Calculated properties

Crystal & Space group & System & Method & Remark & IP [eV] & experiment \\
\hline
BiSbTe4 & C2/m & (010) surface, 9.2 Å film & r²SCAN & - & 4.18 & - \\
AuInTe2(11-20) slab & P3m1 & t_film = 4.6 Å & GGA-PBE & - & 5.37 & - \\
Li2CaSiO4 (lithium calcium silicate) & I-42m & (100) face, t_film = 10.0 Å & r²SCAN & - & 7.10 & - \\
AsGa5P4(11-20) slab & R3m & t_film = 3.9 Å & GGA-PBE & - & 5.52 & - \\
GaAsP2Se6 & R3 & sheet, 4 layers & HSE06@PBE & doubtful & 5.32 & - \\
HfZrO4 (HZO) & Pmmn & (100) face, t_film = 3.6 Å & GGA-PBEsol & - & 6.13 & - \\
B3 magnesium oxide(110) slab & - & t_film = 6.4 Å & HSE06@PBE & - & 6.92 & MgO (Fm-3m): ionisation energy 9.1 eV (UPS) \\
LiCl (lithium chloride) & P63mc & (10-10) face, t_film = 13.6 Å & PBE+D3(BJ) & - & 7.63 & - \\
zinc blende cadmium telluride(110) slab & - & t_film = 6.8 Å & HSE06@PBE & - & 5.61 & ionisation energy 5.78 eV ((110) face) \\
tetragonal silver thiogallate(110) slab & - & t_film = 6.1 Å & GGA-PBE & - & 6.00 & - \\
Ga2SeTe & R3m & nanosheet, 3-layer-thick film & LDA & doubtful & 4.65 & - \\
InAlN2 & P3m1 & (11-20) surface, 5.0 Å film & HSE06@PBE & - & 5.97 & - \\
GaSe (gallium selenide) & - & nanosheet & PBE+D3(BJ) & - & 5.89 & - \\
GaInS2 & R3m & nanosheet, 1-layer-thick film & PBE+D3(BJ) & doubtful & 6.55 & - \\
w-aluminum nitride(10-10) slab & - & t_film = 8.1 Å & GGA-PBE & - & 5.61 & AlN (P63mc): ionisation energy 9.5 eV (air-exposed epitaxial film, unchanged after sputter and anneal, synchrotron ARUPS) \\
ZrTiO4 (zirconium titanate) & Pmma & (100) face, t_film = 3.9 Å & GGA-PBE & - & 6.94 & - \\
PtS2 (platinum disulfide) & - & nanosheet & revTPSS & - & 6.38 & - \\
HfO2 (hafnia) & - & (001) slab, ≈10 Å thick, O → S substitution at the outermost O sites & GGA-PBE & - & 6.85 & - \\
Pb3S2Se(11-20) slab & P-3m1 & t_film = 8.4 Å & GGA-PBEsol & - & 4.65 & - \\
CsCNO & Pnma & (010) surface, 9.6 Å film & GGA-PBEsol & - & 5.55 & - \\
PbFI & P4/nmm & sheet, 2 layers & HSE06@PBE & - & 6.93 & - \\
InS (indium monosulfide) & R3m & nanosheet, 1-layer-thick film & PBE+D3(BJ) & - & 6.41 & - \\
Al4TeSeS2 & - & sheet & PBE0+D3(BJ)-ATM & doubtful & 6.29 & - \\
GeSSeSn(11-20) slab & R3m & t_film = 8.0 Å & HSE06@PBE & - & 5.11 & - \\